[DFT-PBEsol] rhombohedral sodium lutetium sulfide in No. 166, +1.5% (0001) biaxial strain: volume = 22 Å³/atom [expt.: unstrained NaLuS2 (R-3m): volume = 21.49 Å³/atom (293 K, diffraction)]
[DFT-HSE06] Ba2YO3F in P4/nmm: formation energy = -3.3 eV/atom
[DFT-PBEsol] monoclinic ordered Rb0.25K0.25Na0.5Mg0.25Zn0.75P in No. 8: bulk modulus = 29 GPa
[EAM (force field)] TiCoAl in I4mm, -1% uniaxial strain along [001] (remark: doubtful: it relaxed to a cell whose proportions differ from the given one's by over 8%): energy relative to the unstrained cell = 0.211 meV/atom, uniaxial stress, positive in tension = -0.451 GPa
[DFT-r2SCAN] trigonal PtSi4C4Sn in No. 156, +1.5% (11-20) biaxial strain (remark: without LO-TO splitting): highest zone-center phonon = 883 cm-1
[DFT-PBEsol] trigonal SnGe2 in No. 164, +0.5% (0001) biaxial strain: volume = 27 Å³/atom
[r2SCAN+rVV10+SOC] tetragonal AgCuIn2Se4 in No. 82: formation energy = -0.5 eV/atom
[DFT-PBEsol] rhombohedral Mg3NbSbO8 in No. 160: static dielectric constant = 9
[CHGNet 0.3.0+D3(BJ) (machine-learned potential)] tetragonal ordered Sn0.5Si0.5O2 in No. 82: volume = 18 Å³/atom
[DFT-HSE06] tetragonal Hf2NbSn in No. 123: formation energy = -0.3 eV/atom
[DFT-PBEsol] tetragonal ordered Ge0.375Si0.625 in No. 121: lowest optical phonon at the zone centre (negative if imaginary) = 101.9 cm⁻¹
[r2SCAN50+SOC] tetragonal La2Pd2O5 in No. 84, [001], [110] shear strain component = +3%: calculated band gap = 6.6 eV
[r2SCAN+D3(BJ)] hexagonal Ba2CaCl6 in No. 189: hole mass (harmonic mean over directions) = 1.221 m_e
[DFT (LDA)] tetragonal IrRh3 in No. 139: density of states within about 0.2 eV of the Fermi level = 1.127 states/eV per atom, mean Fermi velocity = 5.151 10⁵ m/s
[AFQMC] Ga2BAlN3As in Pm: cohesive energy = 4.774 eV/atom
[DFT-PBEsol] rhombohedral BaScSe2 in No. 166: resistivity times mean free path, ρλ (mean over directions) = 18.28 10⁻¹⁶ Ω m², resistivity times mean free path, ρλ (in the basal plane) = 17.54 10⁻¹⁶ Ω m², Poisson's ratio (Hill average) = 0.259, longitudinal speed of sound in a polycrystal = 4.445 km/s, transverse speed of sound in a polycrystal = 2.536 km/s, elastic Debye temperature = 284.4 K
[DFT-r2SCAN] tetragonal CoAl4 in No. 139: resistivity from phonons at 300 K (in the basal plane) = 7.237 μΩ cm, resistivity from phonons at 300 K (along c) = 10.11 μΩ cm, electron-phonon coupling constant λ = 0.310, electrons' mean free path at 300 K = 13.59 nm
[PBEsol+DMFT] orthorhombic Sr2MnO3 in No. 71: largest lasting moment of a d shell in the paramagnet = 4.607 μB, largest instantaneous moment of a d shell = 4.647 μB
[DFT (LDA)] rhombohedral aluminum monotelluride in No. 166 (remark: without LO-TO splitting): highest zone-center phonon = 439 cm-1
[DFT-PBEsol] hexagonal CaSiTeO6 in No. 188: electron effective mass = 0.56 m_e
[B1WC] trigonal ordered In0.375Ga0.625Se0.625S0.375 in No. 156, +1.5% biaxial strain in (0001), no Poisson relaxation: calculated smallest direct gap = 1.332 eV
[DFT-HSE06] HgZnCdSe3 in Cc, -1% uniaxial strain along [010]: calculated band gap = 1.1 eV
[DFT (LDA)] rhombohedral iridium in No. 166: density of states within about 0.2 eV of the Fermi level = 1.044 states/eV per atom, mean Fermi velocity = 5.484 10⁵ m/s
[DFT-r2SCAN] InNbCu4 in F-43m: calculated band gap = 0.0 eV
[DFT-PBEsol] triclinic ordered Ga2Te1.5Se1.5 in No. 1, P = 6 GPa (remark: doubtful): mean electronic relative permittivity = 11.85, long-wavelength refractive index (mean over directions) = 3.443
[DFT-PBEsol] LiMgPtBi in F-43m: formation energy = -0.5 eV/atom
[MS-PBEl] rhombohedral ordered AlP0.25As0.75 in No. 160, +1% (0001) biaxial strain: energy relative to the unstrained cell = 2.377 meV/atom, mean in-plane stress, positive in tension = 1.677 GPa
[r2SCAN+D3(BJ)-ATM] trigonal NaRhS2 in No. 164: static dielectric constant = 12
[DFT-r2SCAN] ilmenite-type zinc metastannate, +1.2% uniaxial deformation along [0001] (remark: without LO-TO splitting): highest zone-center phonon = 629 cm-1
[SevenNet-l3i5 (machine-learned potential)] orthorhombic SrPdGe3 in No. 42: volume = 21 Å³/atom
[vdW-DF-cx] rhombohedral CsYSTe in No. 160: formation energy = -1.7 eV/atom
[r2SCAN+D3(BJ)-ATM] orthorhombic calcium peroxide in No. 33, -3% (001) biaxial strain (remark: without LO-TO splitting): highest zone-center phonon = 897 cm-1